Simulation summary

Calculations on Pd2Si (P63/mmc) (at 4.5 GPa) with r2SCAN meta-GGA yield a relative volume variation of -2.373 %.

Calculations on RbNaH2O2 (Pm) (+3% biaxial strain in the (001) plane, other dimensions held) with DFT (PBE) yield an average nearest-neighbor distance of 1.511 Å and a shortest bond length from Rb to its first coordination sphere of 2.999 Å.

With DFT (PBEsol), we obtain for cubic ZrMn2 (No. 227) a ΔEf of -0.23 eV per atom. In the lab, ZrMn2 (P63/mmc) shows a formation enthalpy of -74.1 kJ/mol (powder, high-temperature direct synthesis calorimetry).

With BLYP, we obtain for tetragonal PbRu2ZrO6 (No. 123) (remark: doubtful) a density of states at the Fermi level of 0.660 states/eV per atom.